DFT results

Task: estimate the DFT-LDA result for ordered W0.5Mo0.5S1.5Te0.5 [P3m1, #156] ((0001)-plane biaxial strain: -4.5%).
Answer: atomic volume 17 Å^3/atom

Q: What does PET-OMat-S (machine-learned potential) give for Fe6PdPt [P4/mmm, #123]?
A: The bulk modulus B is 124 GPa.

Q: What does GGA-PBEsol give for rock-salt InSb [Fm-3m]?
A: The calculated density is 7.147 g/cm³, the avg. NN distance rNN is 3.018 Å, the lattice constant a is 6.036 Å and the average distance from the Sb site to its 6 nearest neighbors is 3.018 Å.
Experimentally, InSb (cubic, F-43m) has a density of 5.775 g/cm³ (300 K).

Task: estimate the DFT-LDA result for BaCuHfO4 [I4mm, #107] (at 8 gigapascals) (remark: doubtful).
Answer: DOS within ~0.2 eV of EF 0.108 states/eV per atom

Q: What does r²SCAN give for ordered PtRuGe0.5Si1.5 [Pm, #6] ((001)-plane biaxial strain: -3%)?
A: The distance from Si to its farthest first-shell neighbor is 2.731 Å and the out-of-plane strain ε⊥ for the (001) orientation is 2.726 %.

Q: What does GGA-PBE give for Ga3AlO6 [Cm] (-0.5% biaxial strain in the (100) plane) (remark: doubtful)?
A: The harmonic mean of the directional hole effective masses is 3.464 m0.

Q: What does r²SCAN give for CSi2O6 [C2, #5]?
A: The computed Eg is 7.1 eV.

Q: What does HSE give for ordered Sc0.5Ga0.5N [P4/mmm, #123]?
A: The computed lowest direct band-gap energy E_dir is 1.163 eV.

Q: What does GGA-PBEsol give for L12 TiZn3 [Pm-3m]?
A: The lattice constant a is 3.856 Å, the calculated density is 7.065 g/cm³ and the avg. NN distance rNN is 2.727 Å.
In experiments on it, a = 3.932 Å (diffraction).

Task: estimate the PBE+U result for CrS2O6 [P21/c, #14].
Answer: maximum site-projected spin moment 2.880 μB

Q: What does PET-OMat-S (machine-learned potential) give for ZnLa2P2Te [P-6m2]?
A: The lowest ω_opt(Γ) (< 0 if imaginary) is 37.57 cm-1.

Q: What does GGA-PBEsol give for CdZnSe2 [P3m1]?
A: The c33 is 105.9 GPa, the c44 is 16.77 GPa, the νH is 0.344, the isotropic aggregate VP is 3.870 km s⁻¹, the transverse acoustic velocity vT in polycrystalline form is 1.886 km s⁻¹ and the θD from the mean sound velocity is 215.0 K.

Task: estimate the GGA-PBEsol result for SrTiO3 [Pm-3m] (on the lattice of SrSnO3).
Answer: avg. NN distance rNN 2.196 Å and average distance from the Ti site to its 6 nearest neighbors 2.028 Å

Task: estimate the SevenNet-l3i5 (machine-learned potential) result for InGa2N3 [P63mc, #186].
Answer: Hill shear modulus 71.78 GPa, modulus of elasticity (Hill average) 185.7 GPa, c11 251.4 GPa, c12 111.2 GPa, c13 83.37 GPa and c33 293.4 GPa

Task: estimate the GFN1-xTB (tight binding) result for GeSi3C4 [P3m1].
Answer: bulk modulus B 194 GPa

Q: What does AM05 give for B4As3Sb [Cm, #8]?
A: The computed Eg is 1.0 eV.

Task: estimate the GGA-PBEsol result for LaGe3 [Pm-3m].
Answer: formation enthalpy -0.5 eV per atom

Q: What does PET-OMat-S (machine-learned potential) give for HfMoN2 [P-6, #174]?
A: The lowest ω_opt(Γ) (< 0 if imaginary) is 132.1 cm-1.

Task: estimate the PET-OMat-S (machine-learned potential) result for HgMnSSe [R3m, #160].
Answer: atomic volume 24 Å^3/atom

Task: estimate the GGA-PBEsol result for SnZn2Se2Te [P-3m1].
Answer: DOS within ~0.2 eV of EF 0.152 states/eV per atom

Q: What does MACE-MPA-0 (machine-learned potential) give for a 2D sheet of WZrTiS6?
A: The formation enthalpy is -1.1 eV per atom.

Task: estimate the GW (G₀W₀@PBE) result for HfSSe [P3m1, #156] ((0001)-plane biaxial strain: +1%).
Answer: computed Eg 1.5 eV

Task: estimate the MACE-MPA-0 (machine-learned potential) result for Ca2ZnO3 [Immm].
Answer: atomic volume 13 Å^3/atom

Task: estimate the GGA-PBE result for LiHTa2O6 [R3, #146] (at 5 gigapascals).
Answer: atomic volume 10 Å^3/atom